(001) rock-salt RbCl surface, 16.7 Å film by HSE06@PBE => electron affinity 1.0 eV [lab value: RbCl (Fm-3m): electron affinity = 0.5 eV (film, photoelectric yield with synchrotron radiation)]
2H-ZnS by DFT-PBE => computed band gap 2.1 eV [lab value: band gap = 3.91 eV (2H, 2 K, gap at Gamma)]
titanium vanadium cobalt silicide (TiVCo2Si2) [No. 31] by MACE-MPA-0 (machine-learned potential) => shear modulus (Hill average) 88.13 GPa, Young's modulus (Hill average) 229.3 GPa, Poisson's ratio (Hill average) 0.301, longitudinal speed of sound in a polycrystal 7.192 km/s, transverse speed of sound in a polycrystal 3.840 km/s, elastic Debye temperature 548.3 K
AuBe intermetallic [No. 198], neutral missing gold atom (V_{Au}), 32-atom cell by DFT-PBEsol => density of states within about 0.4 eV of the Fermi level 0.266 states/eV per atom
InGa5Se3Te2S, sheet by GLLB-SC => computed band gap 2.8 eV
Al5PAs4 [R3m], (11-20) surface, 6.0 Å film by DFT-PBEsol => surface energy 0.9 J/m2
indium gallium phosphide (InGaP2) [No. 166], (11-20)-oriented surface, 3.8 Å film by DFT (LDA) (remark: doubtful: it includes the strain energy of another functional's geometry) => surface energy 0.6 J/m2
lithium titanium sulfide (LiTi3S6) [No. 164], lead replacing titanium (Pb_{Ti}) (site 2 of 2), 1 in 9 by DFT-r2SCAN (remark: doubtful: it includes the strain energy of another functional's geometry) => substitution energy 5.1 eV
Pt5HgP [P4/mmm] by WC => density of states within about 0.4 eV of the Fermi level 0.472 states/eV per atom
SnGeSi14 [No. 8] by TPSS (remark: doubtful: it includes the strain energy of another functional's geometry) => energy of mixing from GeSi7 and SnSi7 in the Pm structure 3.610 meV/atom
(10-10) layered hexagonal AlN surface, 11.5 Å film by DFT-PBE => electron affinity 2.9 eV [lab value: AlN (phase not stated): electron affinity = 1.9 eV (clean surface, approximate)]
cubic diamond (C), (111)-oriented surface, 6.2 Å film, hydrogen-capped by DFT-PBE => ionization potential 3.8 eV
PbHgSeTe [No. 186], 2D form, 1 layer by PBE+D3 => computed smallest direct gap 0.420 eV
TaNbS2F4 [P4/mmm] by DFT-PBEsol => density of states within about 0.4 eV of the Fermi level 0.457 states/eV per atom
TlGaTeS [No. 160], 2D form, 2 layers by r2SCAN+SOC (remark: doubtful) => work function 4.5 eV
Mg3ZnO4 [R-3m], (11-20) surface, 7.6 Å film by PBE+D3(BJ) => computed band gap 1.3 eV
Si5C [No. 187], neutral missing silicon atom (V_{Si}) (site 1 of 5), 36-atom cell by DFT-r2SCAN => density of states within about 0.4 eV of the Fermi level 0.207 states/eV per atom
CsRbF2 [R-3m] by HSE06@PBE => computed smallest direct gap 7.594 eV
CaLaAlO4 [I4mm], Zn substituting for Al, 1 in 5 by DFT-r2SCAN => substitution energy 6.6 eV
IrCo2Ni3Al6 intermetallic [No. 69], rhodium replacing nickel (Rh_{Ni}) (8-fold site), 1 in 6 by revTPSS => density of states within about 0.4 eV of the Fermi level 0.434 states/eV per atom, spin polarisation near the Fermi level -1.03 %
cadmium chloride (CdCl2) [No. 166], 2D form, 4 layers by rev-vdW-DF2 => electron affinity 4.6 eV
silver iron molybdenum oxide (AgFeMo2O8) [No. 3], neutral copper interstitial (Cu_{i}), 24-atom cell by DFT-HSE06 (remark: not the ground state) => computed gap between filled and empty levels 0.930 eV, net spin moment of the cell 9 μB, largest spin moment on one atom 3.919 μB
yttrium scandium indium nitride (YScInN3) [No. 12], (100)-oriented surface, 14.7 Å film by DFT-r2SCAN => ionization potential 3.2 eV
SrCa intermetallic [No. 123], (110)-oriented surface, 8.6 Å film by DFT-PBEsol => surface energy 0.6 J/m2